Calculated properties

(11-20)-oriented Cd₃SSeTe surface (space group P3m1), 8.7 Å film
functional: revPBE
remark: doubtful: it includes the strain energy of another functional's geometry
surface energy σ: 0.1 J/m^2

Ga₂SeS (space group P3m1), freestanding sheet, 4 layers
functional: PBE+D3(BJ)
computed energy band gap: 1.4 eV

BaAl₄ (space group I4/mmm)
functional: SevenNet-0 (machine-learned potential)
cell volume per atom: 24 Å³/atom

Al5P3As2 (space group Cm), neutral As vacancy (site 2 of 2), 30-atom cell
functional: WC
remark: doubtful
M_tot per cell: 0.303 μ_B
largest on-site spin moment: 0.069 μ_B

(10-10)-oriented NbSiC₂ surface (space group P6₃mc), 13.7 Å film
functional: DFT (LDA)
E_vac − E_F: 4.0 eV

(110)-oriented HfTiN₂ surface (space group P4/mmm), 4.3 Å film
functional: DFT (r2SCAN)
remark: doubtful: it includes the strain energy of another functional's geometry
surface energy σ: 1.5 J/m^2

TiCu (space group P-6m2)
functional: PET-MAD-S 1.6 (machine-learned potential)
E_form: 0.1 eV per atom
expt.: TiCu (P4/nmm): formation enthalpy = -22.25 kJ/mol (calorimetry)

(001)-oriented rutile stannic oxide surface, 4.9 Å film
functional: HSEsol
computed energy band gap: 1.8 eV
expt.: bulk SnO2 (rutile, P42/mnm): band gap = 3.6 eV (single crystal)

HfZrSe₃Te (space group Pm)
functional: PBE+D3(BJ)
lattice parameter along the a axis: 6.260 Å
unit cell dimension b: 3.762 Å
unit-cell parameter c: 6.517 Å
ρ: 6.861 g/cm³
mean nearest-neighbor separation: 2.701 Å
conventional-cell β: 90.30 °

CuPt-ordered GaAlAs₂ (space group R3m), As_Ga⁰, 28-atom cell
functional: HSE06@PBE
computed maximum bandgap in the neighbourhood of the Fermi energy: 0.934 eV
computed occupied-unoccupied gap: 0.934 eV

β-Si3N4 (space group P63/m), (0001) surface, 4.4 Å film
functional: hybrid DFT (HSE06)
computed energy band gap: 2.4 eV
expt.: bulk Si3N4 (amorphous): band gap = 5.0 eV (approximate value)

In₂AlGaO₆ (space group Cm)
functional: DFT (r2SCAN)
remark: doubtful: it includes the strain energy of another functional's geometry
energy of mixing ΔE_mix (reference states: InGaO₃ and InAlO₃, both in space group Cm): -7.290 meV atom⁻¹

(100)-oriented MnP-type nickel monosilicide surface (space group Pnma), 5.1 Å film
functional: DFT-PBEsol
surface energy σ: 2.4 J/m^2

(11-20)-oriented CoPd surface (space group P-6m2), 4.0 Å film
functional: DFT-PBEsol
electronic density of states near the Fermi level (within about 0.2 eV): 1.385 states/eV per atom
spin polarization around the Fermi energy: -77.22 %
largest on-site spin moment: 2.038 μ_B

Ga₂TeSe (space group P3m1), freestanding sheet, 3 layers
functional: HSE06@PBE
remark: doubtful
ionisation energy: 5.5 eV

MnFe₃Co₄P₄ (space group Pm)
functional: SevenNet-l3i5 (machine-learned potential)
isotropic shear modulus μ (Hill approximation): 59.23 GPa
VRH Young's modulus: 156.2 GPa
frequency of the highest optical mode at Γ in the computed cell: 410.4 cm⁻¹
energy of mixing ΔE_mix (reference states: MnCoP and FeCoP, both in space group Pnma): 13.34 meV atom⁻¹
VRH Poisson's ratio: 0.319
isotropic aggregate V_P: 5.502 km/s

Si₃As₄ (space group P-43m), S_As, 1 in 16
functional: DFT (LDA)
computed occupied-unoccupied gap: 0.000 eV

BaAlSi (space group P-6m2)
functional: DFT (r2SCAN)
lattice parameter along the a axis: 4.302 Å
unit-cell parameter c: 5.213 Å

Nb2O5 (space group Pmmn), (010) surface, 19.3 Å film
functional: LAK
remark: doubtful: it includes the strain energy of another functional's geometry
surface energy σ: 0.7 J/m^2

(110)-oriented germania surface (space group C222₁), 13.2 Å film
functional: DFT-PBEsol
surface energy σ: 1.3 J/m^2

Co₂NiRuSi₈ (space group Pmm2)
functional: DFT (LDA)
remark: doubtful: it includes the strain energy of another functional's geometry
E_form: -0.5 eV per atom

SnSiC₂ (space group Imm2)
functional: PET-MAD-S 1.6 (machine-learned potential)
E_form: 0.8 eV per atom

lithium metal (space group R-3m), V_Li⁰, under +2% of biaxial strain in the (111) plane, 36-atom cell, from the pure elements
functional: DFT-PBEsol
defect formation energy: 0.6 eV
expt.: Li (Im-3m): vacancy formation energy = 0.48 eV (high end of differing experimental values)

HfNbCrN3 (space group P3m1), neutral Hf vacancy, 24-atom cell
functional: optB86b-vdW
remark: doubtful: the cells may differ in a second way, such as a distortion that only some of them made, so their differences needn't come from the stated change
electronic density of states near the Fermi level (within about 0.4 eV): 0.319 states/eV per atom
spin polarization around the Fermi energy: 2.99 %
M_tot per cell: 9.951 μ_B
largest on-site spin moment: 2.458 μ_B